Computed values

We ran HSEsol on LaLuGe2Cl14 [P3, No. 143] and found that its computed band gap is 6.00 eV.

We ran AFQMC on cohesion (against r2SCAN) on CaB2C2 [I4/mcm, No. 140] and found that its correction by AFQMC to the cohesive energy is -0.22 eV per atom.

We ran r2SCAN+U on V4NF5 [I4_1/amd, No. 141] and found that its computed band gap is 1.02 eV.

When CsCo2ClF5 [Ima2, No. 46] is calculated with a learned potential, on a structure that the potential relaxed and DFT didn't, the volume by a learned potential, on a structure that it relaxed and DFT didn't is 17.04 Å³ per atom, the formation energy by a learned potential, on a structure that it relaxed and DFT didn't is -2.251 eV per atom and the energy above rivals by a learned potential, on a structure that it relaxed and DFT didn't is 35 meV per atom.

We ran TASK on CsLuO2 [R-3m, No. 166] and found that its computed excess of the least direct gap over the band gap in TASK is 0.31 eV.

We ran r²SCAN on RhPt3Zn4 [I4/mmm, No. 139] and found that its computed band gap is 0.00 eV.

We ran r²SCAN on SrFe2O4 [Cm, No. 8] and found that its volume is 14.4 Å³/atom. Experiment gives SrFe2O4 (P21/c) a volume of 14.32 Å³/atom (diffraction).

When Li2BaMg(PO4)2 [P-3] is calculated with HSE, the computed least direct gap is 7.94 eV.

We ran r2SCAN+rVV10 on ZrSnF6 [Cmme] and found that its volume is 13.8 Å³/atom. Measurements on ZrSnF6 (P2/c) find a volume of 13.83 Å³/atom (295 K, diffraction).

When ThPt3B [P4mm] is calculated with GGA-PBE, the formation energy is -0.93 eV/atom.

We ran r2SCAN+rVV10 on TiCoBi [F-43m] and found that its formation energy is -0.29 eV/atom.

When Rb2SCl6 [Fm-3m, No. 225] is calculated with r2SCAN+rVV10, the volume is 26.1 Å³/atom.

We ran r2SCAN+U on K7Fe2F11 [Cmmm, No. 65] and found that its density is 2.82 g/cm³ and its energy above competing phases is 57 meV/atom.

We ran r2SCAN+rVV10 on Tl2SrSnTe4 [I-42m, No. 121] and found that its density is 6.85 g/cm³ and its cohesive energy is 3.23 eV/atom.

When KTeO2F [Cm] is calculated with DD-r2SCANH with spin-orbit coupling, the excess of the least direct gap over the band gap by DD-r2SCANH is 0.05 eV.

We ran r2SCAN+U on KZrVF6 [F-43m] and found that its density is 3.34 g/cm³.

We ran r²SCAN on 3R-niobium disulfide [R3m, No. 160] (remark: the magnetic order is undecided) and found that its largest atomic moment is 0.46 μB, its magnetisation is 0.16 T, its size of the spin polarisation at Fermi level is 74 % and its lead of parallel spins over the best other order is 2 meV per magnetic atom.

We ran r2SCAN+rVV10 on Sr3Pb4Te7 [R3, No. 146] and found that its volume is 35.6 Å³/atom.

When Ni2TiAl [Fm-3m] is calculated with r²SCAN, the density is 6.39 g/cm³, the energy above competing phases is -53 meV/atom, the cohesive energy is 5.03 eV/atom and the states at Fermi level is 0.83 per eV per atom. In experiments on it, the density is 6.38 g/cm³ (DO3).

We ran GGA-PBE on CsB2F7 [Pba2, No. 32] and found that its magnetic moment is 0.00 μB/atom.

We ran HSE on fluoroperovskite cesium calcium fluoride and found that its volume is 18.8 Å³/atom.

We ran r²SCAN on LaMn2Ni3 [Pmma, No. 51] and found that its formation energy is -0.22 eV/atom.

We ran GGA-PBEsol on 1T-vanadium ditelluride and found that its magnetic moment is 0.00 μB/atom.

When Zr3Rh4Ge4 [Immm, No. 71] is calculated with r²SCAN, the density is 8.93 g/cm³, the cohesive energy is 5.84 eV/atom and the states at Fermi level is 0.524 per eV per atom.